Calculated properties

CdAs2 (I4122), -2.4% uniaxial deformation along [110], cell otherwise fixed by r2SCAN meta-GGA -> calculated lowest direct bandgap 1.160 eV
SrAl2Si2O8 (P-3) by DD-r2SCANH -> calculated lowest direct bandgap 9.130 eV
GeSiS4 (I-4) by HSE06 hybrid DFT -> calculated lowest direct bandgap 3.894 eV
GaAl4N5 (Imm2) by N12 -> calculated lowest direct bandgap 3.192 eV
RbKBr2 (R-3m) by r2SCAN meta-GGA -> calculated lowest direct bandgap 4.953 eV
NaLiSeO4 (I-4) by DD-r2SCANH -> calculated lowest direct bandgap 9.325 eV
CsScS2 (P63/mmc), uniaxially strained by -4.5% along [1-100] by GGA-PBEsol -> calculated lowest direct bandgap 2.143 eV
γ-Si3N4 (Fd-3m) by sX-LDA -> calculated lowest direct bandgap 4.612 eV; vs experiment: band gap = 4.8 eV (cubic spinel, powder, soft X-ray absorption and emission spectroscopy)
BiSbTe3 (P21/m) by DD-RSH-CAM -> calculated lowest direct bandgap 0.919 eV
high-temperature hexagonal BaAl2O4, +1.5% uniaxial deformation along [1-100], cell otherwise fixed by HSE06 hybrid DFT -> calculated lowest direct bandgap 5.683 eV, strain energy 1.509 meV/atom, uniaxial tensile stress (negative in compression) 2.139 GPa; vs experiment: BaAl2O4 (P63): optical gap = 6.5 eV (roughly, at 10 K, by ultraviolet excitation spectroscopy, on a powder)
InGaSe2I2 (Cm), (010) biaxial strain, ε = +1.5% by HISS -> calculated lowest direct bandgap 2.466 eV
Mg4Se3Te (Cm) by TPSS -> calculated lowest direct bandgap 2.288 eV
SnSH2 (Cm) by mTASK -> calculated lowest direct bandgap 3.839 eV
AlB2N3 (Cm) by DFT-LDA -> calculated lowest direct bandgap 3.222 eV
GaB2P2Sb (P3m1) by HSE06 hybrid DFT -> calculated lowest direct bandgap 1.173 eV, directionally averaged hole effective mass (harmonic mean) 0.238 m0
Na3In2GaO6 (P-31m), +2% uniaxial strain along [0001], other dimensions held by DD-PBE0 -> calculated lowest direct bandgap 4.763 eV